Task: estimate the rSCAN result for ordered HgTe₀.₇₅Se₀.₂₅ (P4̄3m) (remark: doubtful: it includes the strain energy of another functional's geometry).
Answer: formation energy -0.24 eV per atom

Q: What does DFT-PBEsol give for LiLaBi₂(100) surface (P4/nmm) (film 4.5 angstroms in thickness)?
A: The ionization potential is 3.88 eV.

Task: estimate the WC result for Sn on the Pd site (Sn(Pd)) (site 4 of 4) in Ba₂Pd₇Hg₃O₁₄ (C2/m) (1/7 substitution).
Answer: density of states within about 0.4 eV of the Fermi level 0.224 states/eV per atom

Task: estimate the HSE06@PBE result for monoclinic Ga₂O₃(100) surface (film 17.9 angstroms in thickness).
Answer: ionization potential 8.39 eV

Q: What does PBE0@PBE give for the (010) surface of SnS (Pnma) (10.0 Å film)?
A: The electron affinity is 3.78 eV.
As measured, SnS (Pnma) has an electron affinity of 3.65 eV (single crystal, 300 K, XPS and IPES).

Task: estimate the GFN1-xTB (tight binding) result for ordered AlAs₀.₇₅P₀.₂₅ (P4̄3m).
Answer: volume 21.5 Å³ per atom

Task: estimate the DFT-PBE result for neutral Se on the Ga site (Se(Ga)) in a sheet of GaSe (calculated in a cell of 64 atoms).
Answer: height between the outermost atoms 5.454 Å, mean outward shift of the defect site's first shell of neighbours 0.239 Å and largest shift of a host atom 0.577 Å

Task: estimate the HSE06@PBE result for Ge3Si3N8 (C2).
Answer: calculated widest gap near the Fermi level 4.226 eV and calculated gap between filled and empty levels 4.226 eV

Q: What does DFT-PBEsol give for NbV₂MoO₆ (R3) (remark: doubtful)?
A: The density is 6.237 g/cm³, the mean distance to the nearest neighbour is 2.005 Å, the lattice constant a is 4.839 Å, the lattice constant c is 15.23 Å, the mean distance from V to its 6 nearest neighbours is 2.043 Å and the mean distance from Nb to its 6 nearest neighbours is 2.042 Å.

Q: What does PBEsol0 give for Zr₂TiSi₃O₁₂ (P2) (remark: doubtful: it includes the strain energy of another functional's geometry)?
A: The energy of mixing from TiSiO4 and ZrSiO4 in the P2 structure is -16.97 meV/atom.

Task: estimate the WC result for LiAl (R-3m) (under +2% of biaxial strain in the (111) plane).
Answer: density of states within about 0.4 eV of the Fermi level 0.186 states/eV per atom

Q: What does DFT-r2SCAN give for SnSi₄C₂Ge₃ (Cm)?
A: The density of states within about 0.2 eV of the Fermi level is 0.054 states/eV per atom.

Q: What does DFT (LDA) give for B1 KCl(110) surface (film 11.0 angstroms in thickness)?
A: The ionization potential is 5.74 eV.
In the lab, KCl (Fm-3m) shows an ionisation energy of 8.6 eV (slow-electron absorption).

Task: estimate the DFT-PBEsol result for the (11-20) surface of GaAlAs2 (P3m1) (6.1 Å film) (remark: doubtful: it includes the strain energy of another functional's geometry).
Answer: surface energy 0.73 J/m²

Task: estimate the DFT-PBEsol result for TiMoN(110) surface (Imma) (film 4.5 angstroms in thickness).
Answer: density of states within about 0.2 eV of the Fermi level 0.975 states/eV per atom

Task: estimate the DFT-PBE result for NiAgIn₄(100) surface (I422) (film 10.2 angstroms in thickness).
Answer: work function 3.83 eV

Q: What does DFT-PBEsol give for a neutral Al vacancy (site 4 of 6) in Al3AsSb2 (P3m1) (36-atom cell, from the pure elements) (remark: doubtful)?
A: The formation energy is 2.11 eV.

Q: What does PET-OMat-S (machine-learned potential) give for a neutral Se-on-Pb antisite (next to 5 S and 1 Se) in Pb3S2Se (P-1) (36-atom cell, from the pure elements)?
A: The formation energy is 2.53 eV.

Task: estimate the MEAM (force field) result for the (110) surface of Co2Pd (I4/mmm) (5.6 Å film).
Answer: surface energy 2.18 J/m²

Task: estimate the DFT-PBEsol result for CuZnO₂ (P3m1).
Answer: density of states within about 0.4 eV of the Fermi level 0.671 states/eV per atom

Task: estimate the DFT-r2SCAN result for Al on the Sc site (Al(Sc)) in Sc₂InN₃ (I4/mmm) (1/10 substitution).
Answer: lattice constant a 3.209 Å, lattice constant c 13.65 Å, mean distance from the doped site to its 6 nearest neighbours 2.173 Å and change in volume per atom -1.571 %

Q: What does DFT-PBEsol give for Li₄PH (C2/c)?
A: The lattice constant a is 7.439 Å, the lattice constant b is 12.09 Å and the lattice constant c is 5.260 Å.

Q: What does DFT-PBE give for SnGeSi(100) surface (Imm2) (hydrogen-terminated film, 4.1 Å thick)?
A: The calculated smallest direct gap is 1.857 eV.

Task: estimate the DFT-PBEsol result for rhombohedral K2Sn2O3 (R-3m).
Answer: volume 21.1 Å³ per atom
Measurements on K2Sn2O3 (R-3m) find a volume of 21.28 Å³/atom (diffraction).

Q: What does HSE06@PBE give for Ta₂O₅(010) surface (Pmmn) (film 19.5 angstroms in thickness)?
A: The calculated smallest direct gap is 3.925 eV.
When bulk Ta2O5 (Amm2) is measured, the band gap is 4.0 eV (powder, diffuse reflectance).

Q: What does DFT-PBEsol give for In₂GaNSb₂(100) surface (I4̄m2) (film 8.2 angstroms in thickness)?
A: The work function is 4.14 eV.

Task: estimate the DFT-HSE06 result for Sn₃GeS₇Se (P3m1) (remark: doubtful: it includes the strain energy of another functional's geometry).
Answer: energy of mixing from Sn4S7Se and Ge4S7Se in the P3m1 structure 24.87 meV/atom

Task: estimate the DFT (LDA) result for the (111) surface of cubic BaCl2 (Fm-3m) (12.5 Å film).
Answer: ionization potential 7.29 eV

Task: estimate the DFT-PBE result for TaNbAsP(100) surface (Imm2) (film 8.4 angstroms in thickness).
Answer: density of states within about 0.2 eV of the Fermi level 0.672 states/eV per atom

Task: estimate the r2SCAN+rVV10 result for Pt₃NiSi₄(010) surface (P2₁/m) (film 5.3 angstroms in thickness).
Answer: density of states within about 0.2 eV of the Fermi level 0.422 states/eV per atom

Q: What does DFT-HSE06 give for the (111) surface of CaF2 (Fm-3m) (15.7 Å film)?
A: The calculated smallest direct gap is 8.802 eV.
Measurements on bulk CaF2 (fluorite, Fm-3m) find a smallest direct gap of 11.7 eV (single crystal, Γ15-Γ1 interband transition, above exciton peak, reflection spectra).

Q: What does DFT-r2SCAN give for a neutral Ge-on-Mo antisite in MoGeSi (I4mm) (27-atom cell, from the pure elements) (remark: doubtful: it includes the strain energy of another functional's geometry)?
A: The formation energy is 5.24 eV.